{"formula": "cobaltite (CoAsS)", "case": "neutral S monovacancy, at the S-rich extreme", "xc": "r2SCAN", "formation energy E_f [eV]": 3.50}
{"formula": "orthorhombic MgGeN2", "sg": "Pna21", "case": "atoms: as cut, against: GaN", "measured": "MgGeN2 (Pna21): band gap 4.28 eV (film, optical transmittance)", "xc": "G0W0 from r2SCAN", "theoretical electronic energy gap E_g in the G0W0 approximation [eV]": 4.63}
{"formula": "GaCo4Mn3", "sg": "Imm2, #44", "xc": "r2SCAN", "atomic volume [Å^3/atom]": 12.2}
{"formula": "ZnTm8Pb15Sb8O48", "sg": "P1, #1", "case": "(1-10) facet", "xc": "r2SCAN", "γ_surf [J/m^2]": 0.83}
{"formula": "Mg2Ge3O8", "sg": "C2/m, #12", "xc": "r2SCAN+rVV10", "net magnetic moment μ [μB per atom]": 0.00}
{"formula": "LiFeAs", "sg": "P4/nmm", "xc": "r2SCAN", "heat of formation [eV/atom]": -0.49}
{"formula": "SnBaNa", "sg": "Imm2, #44", "xc": "r2SCAN", "mass per unit volume [g/cm^3]": 4.39, "E_compound − E_competing phases [meV atom⁻¹]": 38, "atomization energy per atom [eV/atom]": 2.66}
{"formula": "BaSr15O16", "sg": "Im-3m", "xc": "r2SCAN+rVV10", "heat of formation [eV/atom]": -3.02}